Computed values

Task: estimate the optPBE-vdW result for A15 V3Pd.
Answer: lowest Γ-point phonon frequency excluding acoustic modes (imaginary reported as negative) 81.42 cm⁻¹

Task: estimate the r2SCAN+D3(BJ) result for MgAl2Te4 [R-3m, No. 166].
Answer: lowest Γ-point phonon frequency excluding acoustic modes (imaginary reported as negative) 31.90 cm⁻¹, average lattice thermal conductivity at 300 K 6.938 W/m·K, lattice thermal conductivity κ⊥ (normal to c) at 300 K 9.939 W/m·K, c-axis lattice thermal conductivity at 300 K 0.937 W/m·K and average lattice thermal conductivity of the isotopically pure crystal at 300 K 7.326 W/m·K

Task: estimate the MACE-MPA-0 (machine-learned potential) result for Ba2GaO3Cl [P4/nmm, No. 129].
Answer: lowest Γ-point phonon frequency excluding acoustic modes (imaginary reported as negative) 42.30 cm⁻¹

Task: estimate the r2SCAN+D4 result for CsKTe [R-3m, No. 166].
Answer: lowest Γ-point phonon frequency excluding acoustic modes (imaginary reported as negative) 29.96 cm⁻¹, average ε∞ 3.312, polarization-averaged long-wavelength refractive index 1.820 and Δn (ne − no) -0.012

Q: What does PET-OMAD-S (machine-learned potential) give for Na2ZnSiSe4 [I-4, No. 82]?
A: The lowest Γ-point phonon frequency excluding acoustic modes (imaginary reported as negative) is 46.37 cm⁻¹.

Q: What does HISS+SOC give for Ta3In [P4/mmm, No. 123] (+2.4% biaxial strain in the (100) plane, other dimensions held)?
A: The lowest Γ-point phonon frequency excluding acoustic modes (imaginary reported as negative) is 107.0 cm⁻¹.

Q: What does DFT-PBEsol give for W8Hg [I4/mmm] (+3.6% uniaxial strain along [001])?
A: The lowest Γ-point phonon frequency excluding acoustic modes (imaginary reported as negative) is 68.48 cm⁻¹.

Task: estimate the r2SCAN+rVV10 result for W3MoS8 [P-6m2, No. 187].
Answer: lowest Γ-point phonon frequency excluding acoustic modes (imaginary reported as negative) 17.48 cm⁻¹

Q: What does DFT (LDA) give for PbSiGe2 [C2/m, No. 12] (on the lattice of SnSiGe2)?
A: The lowest Γ-point phonon frequency excluding acoustic modes (imaginary reported as negative) is 33.50 cm⁻¹.

Q: What does DFT-PBEsol give for Li4HgP2 [R-3m]?
A: The lowest Γ-point phonon frequency excluding acoustic modes (imaginary reported as negative) is 32.57 cm⁻¹, the average ε∞ is 7.111, the average lattice thermal conductivity at 300 K is 4.538 W/m·K, the lattice thermal conductivity κ⊥ (normal to c) at 300 K is 4.513 W/m·K, the c-axis lattice thermal conductivity at 300 K is 4.589 W/m·K and the average lattice thermal conductivity of the isotopically pure crystal at 300 K is 4.600 W/m·K.

Measurements on unstrained HfO2 (monoclinic, P21/c) find a thermal conductivity of 1.14 W/(m K).
Task: estimate the DFT-PBEsol result for hafnia [Pca21, No. 29] (+2% biaxial strain in the (100) plane).
Answer: lowest Γ-point phonon frequency excluding acoustic modes (imaginary reported as negative) 111.8 cm⁻¹, average lattice thermal conductivity at 300 K 8.888 W/m·K and average lattice thermal conductivity of the isotopically pure crystal at 300 K 8.908 W/m·K

Task: estimate the PET-OMat-S (machine-learned potential) result for LiYAuIn [F-43m, No. 216].
Answer: lowest Γ-point phonon frequency excluding acoustic modes (imaginary reported as negative) 109.6 cm⁻¹, average lattice thermal conductivity at 300 K 2.601 W/m·K and average lattice thermal conductivity of the isotopically pure crystal at 300 K 2.622 W/m·K

Task: estimate the PET-OMAD-S (machine-learned potential) result for Ta4WMoAg2 [Amm2, No. 38].
Answer: lowest Γ-point phonon frequency excluding acoustic modes (imaginary reported as negative) 67.76 cm⁻¹

Q: What does DFT-PBEsol give for WAlS4 [Cmmm, No. 65]?
A: The lowest Γ-point phonon frequency excluding acoustic modes (imaginary reported as negative) is -137.7 cm⁻¹.

Task: estimate the DFT-HSE06 result for Ba2Zn2As2O [I4/mmm, No. 139].
Answer: lowest Γ-point phonon frequency excluding acoustic modes (imaginary reported as negative) -40.68 cm⁻¹

Task: estimate the DFT-PBEsol result for strontium disulfide [C2/c, No. 15].
Answer: lowest Γ-point phonon frequency excluding acoustic modes (imaginary reported as negative) 92.65 cm⁻¹, average lattice thermal conductivity at 300 K 3.319 W/m·K and average lattice thermal conductivity of the isotopically pure crystal at 300 K 3.330 W/m·K

Task: estimate the DFT-HSE06 result for Lu6Pb3O2 [I4/mmm, No. 139].
Answer: lowest Γ-point phonon frequency excluding acoustic modes (imaginary reported as negative) 38.05 cm⁻¹

Q: What does DFT-r2SCAN give for c-Zr3N4 [I-43d] (-2% biaxial strain in the (001) plane)?
A: The lowest Γ-point phonon frequency excluding acoustic modes (imaginary reported as negative) is 138.1 cm⁻¹.

Task: estimate the DFT-PBEsol result for AgAl3Sb2Te2 [P-4m2, No. 115].
Answer: lowest Γ-point phonon frequency excluding acoustic modes (imaginary reported as negative) 33.17 cm⁻¹

Task: estimate the DFT-r2SCAN result for W5Ag [Cmmm, No. 65] (+1% biaxial strain in the (001) plane).
Answer: lowest Γ-point phonon frequency excluding acoustic modes (imaginary reported as negative) -32.98 cm⁻¹

Experimentally, unstrained TeO2 (P41212) has a refractive index of 2.27 (at 633 nm). Experimentally, unstrained TeO2 (alpha, tetragonal paratellurite, P41212) has an electronic permittivity of 5.38 (single crystal, along c, 300 K, FT-IR reflectance).
Task: estimate the DFT-PBEsol result for paratellurite (tellurium dioxide) (+2.4% uniaxial strain along [100], other dimensions held).
Answer: lowest Γ-point phonon frequency excluding acoustic modes (imaginary reported as negative) 63.24 cm⁻¹, average ε∞ 5.912 and polarization-averaged long-wavelength refractive index 2.432

Q: What does DFT (LDA) give for L12 ZrRh3 (+3.6% biaxial strain in the (111) plane)?
A: The lowest Γ-point phonon frequency excluding acoustic modes (imaginary reported as negative) is 113.5 cm⁻¹.

In the lab, ZnSnP2 (I-42d) at ambient pressure shows a thermal conductivity of 4.2 W/(m K) (polycrystal, 300 K, flash thermal diffusivity).
Task: estimate the DFT-PBEsol result for zinc tin phosphide [P-4m2, No. 115] (at 4 GPa).
Answer: lowest Γ-point phonon frequency excluding acoustic modes (imaginary reported as negative) 68.80 cm⁻¹, average lattice thermal conductivity at 300 K 50.80 W/m·K, lattice thermal conductivity κ⊥ (normal to c) at 300 K 52.85 W/m·K, c-axis lattice thermal conductivity at 300 K 46.72 W/m·K and average lattice thermal conductivity of the isotopically pure crystal at 300 K 60.97 W/m·K

Task: estimate the PET-MAD-S 1.6 (machine-learned potential) result for V2Al [Cmcm, No. 63] (+1% biaxial strain in the (010) plane).
Answer: lowest Γ-point phonon frequency excluding acoustic modes (imaginary reported as negative) 148.8 cm⁻¹

Task: estimate the DFT-r2SCAN result for Pb5S2Se2Te [R3m, No. 160] (+1% uniaxial strain along [0001]).
Answer: lowest Γ-point phonon frequency excluding acoustic modes (imaginary reported as negative) 10.98 cm⁻¹

Task: estimate the DFT-HSE06 result for SrRhGa [P4/nmm, No. 129] (+1.5% biaxial strain in the (001) plane).
Answer: lowest Γ-point phonon frequency excluding acoustic modes (imaginary reported as negative) 91.02 cm⁻¹

Task: estimate the DFT-PBEsol result for YNb2B6 [P6/mmm].
Answer: lowest Γ-point phonon frequency excluding acoustic modes (imaginary reported as negative) 208.2 cm⁻¹, 300 K lattice-scattering resistivity in the basal plane 8.625 μΩ·cm, phonon-limited resistivity along the c axis at 300 K 10.76 μΩ·cm, EPC constant λ 0.340 and electronic mean free path at T = 300 K 12.82 nm

Q: What does MACE-MPA-0 (machine-learned potential) give for MoCu2 [P6/mmm]?
A: The lowest Γ-point phonon frequency excluding acoustic modes (imaginary reported as negative) is 84.77 cm⁻¹.

Task: estimate the SevenNet-l3i5 (machine-learned potential) result for Y2NiZn [Amm2, No. 38].
Answer: lowest Γ-point phonon frequency excluding acoustic modes (imaginary reported as negative) 79.09 cm⁻¹

Q: What does DFT-r2SCAN give for tungsten diarsenide [P-6m2, No. 187]?
A: The lowest Γ-point phonon frequency excluding acoustic modes (imaginary reported as negative) is 185.1 cm⁻¹.

Task: estimate the HSE06+D3 result for SiH3I [Cmc21, No. 36] (at 4 GPa).
Answer: lowest Γ-point phonon frequency excluding acoustic modes (imaginary reported as negative) 34.64 cm⁻¹

Q: What does DFT-PBEsol give for AgZrZn2 [Amm2]?
A: The lowest Γ-point phonon frequency excluding acoustic modes (imaginary reported as negative) is 74.20 cm⁻¹, the EPC constant λ is 0.583 and the electronic mean free path at T = 300 K is 4.296 nm.